DFT results

[mBJ] CdGeMgO6Si in R3, no. 146, +3% equibiaxial strain in (0001): mean electron effective mass = 0.38 m_e
[DFT (PBEsol)] beta-quartz O2Si, -2.4% uniaxial strain parallel to [1-100] (remark: doubtful): hole mass (harmonic mean over directions) = 2.598 m_e
[r²SCAN+rVV10] L12 TiNi3 in Pm-3m: shear modulus (Hill average) = 109.7 GPa, Young's modulus (Hill average) = 281.8 GPa, elastic constant C11 = 326.0 GPa, elastic constant C12 = 164.4 GPa, elastic constant C44 = 134.5 GPa, Poisson's ratio (Hill average) = 0.285
[WC] AuMnSb in P4/nmm, no. 129: density of states within about 0.4 eV of the Fermi level = 0.506 states/eV per atom, largest spin moment on one atom = 3.135 μB; vs lab value: AuMnSb (F-43m): ordered moment 4.2 μB (for Mn)
[DFT (PBEsol)] Ni3Pd in Cmmm, no. 65: bulk modulus = 216 GPa
[DFT (PBE)] Cd2Pt in Fm-3m, no. 225 (remark: doubtful): density = 10.33 g/cm³
[DFT-LDA] AlGeSiO6 in P2, -0.8% biaxial strain in the (001) plane: lattice constant a = 5.159 Å, lattice constant b = 5.873 Å, lattice constant c = 5.275 Å, density = 2.626 g/cm³, mean distance to the nearest neighbour = 1.661 Å, shortest distance from Ge to its first shell of neighbours = 1.723 Å
[DFT-LDA] MnPSe3, sheet: work function = 4.7 eV
[DFT (PBE)] NbO4Si in Cmmm, no. 65: density = 5.181 g/cm³, mean distance to the nearest neighbour = 1.840 Å, lattice constant a = 6.472 Å, lattice constant b = 6.579 Å, lattice constant c = 2.785 Å, mean distance from the Si site to its 6 nearest neighbours = 1.812 Å
[WC] YCrO3 in Pnma, -0.5% biaxial strain in the (001) plane (remark: not the ground state): largest spin moment on one atom = 2.673 μB; vs lab value: unstrained YCrO3 (Pnma): ordered moment 2.96 μB (for Cr, 4.2 K)
[MACE-MPA-0 (machine-learned potential)] FeMg3O8Si2 in Pmc21, no. 26, +1% equibiaxial strain in (001): energy relative to the unstrained cell = 1.673 meV/atom, mean in-plane stress, positive in tension = 2.429 GPa
[DFT (PBEsol)] Al3GaN6Sc2 in Cm, no. 8, +2% strain along the [001] axis, no transverse cell relaxation: mean distance to the nearest neighbour = 1.936 Å, shortest distance from Al to its first shell of neighbours = 1.866 Å, longest distance from Al to its first shell of neighbours = 1.998 Å
[PET-OMAD-S (machine-learned potential)] Si5Sn in P3m1, no. 156, +1.2% equibiaxial strain in (0001): energy relative to the unstrained cell = 3.141 meV/atom, mean in-plane stress, positive in tension = 1.843 GPa
[r²SCAN+D3(BJ)] trigonal Se in P3221, no. 154: volume = 27 Å³/atom; vs lab value: volume 26.10 Å³/atom (diffraction)
[DFT-LDA] GeSi3 in P2/m, no. 10: volume = 20 Å³/atom
[PET-OMAD-S (machine-learned potential)] Co6LiP4 in P-6m2, no. 187: volume = 11 Å³/atom